Calculated properties

- MgPb4Se5 (space group C2/m), Li substituting for Pb (site 1 of 2), 1 in 12: rev-vdW-DF2 theoretical widest gap near the Fermi level 0.640 eV, theoretical gap between filled and empty levels 0.000 eV
- YSc2GaN4 (space group Pm): HSE06 theoretical widest gap near the Fermi level 2.866 eV, theoretical gap between filled and empty levels 2.866 eV
- triclinic BiNbO4, H on the O site (H_O) (site 8 of 8), with 6.25% hydrogen: r2SCAN theoretical widest gap near the Fermi level 2.770 eV, theoretical gap between filled and empty levels 0.000 eV [experiment: BiNbO4 (P-1): optical gap = 3.36 eV (at an unstated temperature, by diffuse reflectance, on a polycrystal)]
- Hf4ZrS6Se4 (space group P3m1, no. 156), neutral antisite Zr on the Hf sublattice (Zr_Hf) (site 2 of 4), 45 atoms per supercell: HSE06+D3(BJ) theoretical widest gap near the Fermi level 1.256 eV, theoretical gap between filled and empty levels 1.256 eV
- SrV3O7 (space group Pmmn, no. 59), Fe on the vanadium site (Fe_V) (10-fold site), with 16.7% iron: r²SCANh theoretical widest gap near the Fermi level 1.446 eV, theoretical gap between filled and empty levels 1.446 eV, net spin moment of the cell 8.999 μB, largest spin moment on one atom 3.984 μB
- cubic Sc2O3, Br on the O site (Br_O), 1 of 24 replaced: DD-RSH-CAM theoretical widest gap near the Fermi level 4.216 eV, theoretical gap between filled and empty levels 2.557 eV, net spin moment of the cell 1 μB, largest spin moment on one atom 0.148 μB [experiment: undoped Sc2O3 (bixbyite, Ia-3): band gap = 6.3 eV]
- BiAlB2O6 (space group C2, no. 5), S on the O site (S_O) (site 2 of 3), 1 of 24 replaced: DD-r²SCANH theoretical widest gap near the Fermi level 6.567 eV, theoretical gap between filled and empty levels 6.567 eV
- GeSi13 (space group R3), Al substituting for Si (site 2 of 5), 1 in 39: HSE06 theoretical widest gap near the Fermi level 0.955 eV, theoretical gap between filled and empty levels 0.000 eV
- Sr2La2O5 (space group Cmce): HSE06 theoretical widest gap near the Fermi level 4.966 eV, theoretical gap between filled and empty levels 4.966 eV
- powellite (CaMoO4), Pb on the Mo site (Pb_Mo), 1 of 8 replaced: SCAN+rVV10 theoretical widest gap near the Fermi level 2.187 eV, theoretical gap between filled and empty levels 0.000 eV [experiment: undoped CaMoO4 (tetragonal scheelite, I41/a): band gap = 3.79 eV (powder, UV-vis diffuse reflectance)]
- HfTi2SiC4 (space group P3m1, no. 156), Zr on the Ti site (Zr_Ti) (site 1 of 2), 1 of 8 replaced: LAK theoretical widest gap near the Fermi level 1.244 eV, theoretical gap between filled and empty levels 1.244 eV
- CdZnGeO4 (space group Imma, no. 74), Sb on the Zn site (Sb_Zn), 1 of 4 replaced: HSE06 theoretical widest gap near the Fermi level 1.608 eV, theoretical gap between filled and empty levels 0.000 eV